| formula | space group | system | experiment | method | remark | result |
|---|---|---|---|---|---|---|
| Cd3 Se3 Te1 Zn1 | R3m | - | - | HSE | - | calculated widest gap near the Fermi level 1.483 eV; calculated gap between filled and empty levels 1.483 eV |
| Cu3 Nb2 Ni1 Ti2 | Pmm2 | - | - | SevenNet-0 (machine-learned potential) | - | shear modulus (Hill average) 31.87 GPa; Young's modulus (Hill average) 90.12 GPa; highest zone-centre vibration of the computed cell 253.5 cm⁻¹; Poisson's ratio (Hill average) 0.414; longitudinal speed of sound in a polycrystal 5.343 km/s; transverse speed of sound in a polycrystal 2.049 km/s |
| Se3 Y2 | C2/c | - | - | WC | - | mean electron effective mass 0.37 m_e |
| CsCuTiSe3 | P21/m | - | - | PET-OMAD-S (machine-learned potential) | - | formation energy -1.01 eV/atom |
| Ag2 Bi1 F8 Sr1 | P-1 | - | - | OFR2 | doubtful: the average over energy may be far from the value at the Fermi level itself, and can even change the other way | density of states within about 0.4 eV of the Fermi level 0.506 states/eV per atom |
| Mg3 Ru2 Y4 | P2/m | - | - | SevenNet-0 (machine-learned potential) | - | volume 25.8 Å³/atom |
| Ba1 Co1 O8 Te2 | C2/m | (100) slab, 12.7 Å thick | - | r²SCAN | - | largest spin moment on one atom 2.598 μB |
| Ba1 Cu2 Ni1 | R3m | neutral Cu vacancy defect (site 2 of 2), 32-atom simulation cell | - | r²SCAN | - | density of states within about 0.4 eV of the Fermi level 0.575 states/eV per atom |
| MnFeAlB2 | C2/m | - | - | SevenNet-l3i5 (machine-learned potential) | - | bulk modulus 204 GPa |
| Al1 Pt9 Ta2 | P4/mmm | neutral Ta vacancy defect, 24-atom simulation cell | - | r²SCAN | - | mean outward shift of the defect site's first shell of neighbours -0.007 Å; largest shift of a host atom 0.224 Å |
| Ga1 O4 Ta1 | Pbcn | - | Ga1 O4 Ta1 (P2/c): band gap = 4.61 eV (powder, diffuse reflectance) | DD-RSH-CAM | - | calculated widest gap near the Fermi level 5.838 eV; calculated gap between filled and empty levels 5.838 eV |
| Al3 Fe1 Si2 Ti3 | P31m | neutral Si vacancy defect, 27-atom simulation cell | - | AM05 | - | density of states within about 0.4 eV of the Fermi level 0.803 states/eV per atom |
| Cl6 Li1 Ti1 Tl2 | R-3 | substitutional Pb on the Tl site, site fraction 1/8 | - | OFR2 | - | density of states within about 0.4 eV of the Fermi level 0.294 states/eV per atom; spin polarisation near the Fermi level 98.48 %; net spin moment of the cell 5.001 μB; largest spin moment on one atom 1.095 μB |
| Al3 Pt1 Ta1 Ti1 | Amm2 | (110) slab, 8.2 Å thick | - | r²SCAN | - | density of states within about 0.2 eV of the Fermi level 0.602 states/eV per atom |
| Br1 H1 S1 Tl2 | P2_1/m | (100) slab, 6.0 Å thick | - | HSE | - | surface energy 0.04 J/m2 |
| Cu4Sn3Bi | Pmm2 | - | - | r²SCAN | - | density of states within about 0.4 eV of the Fermi level 0.357 states/eV per atom |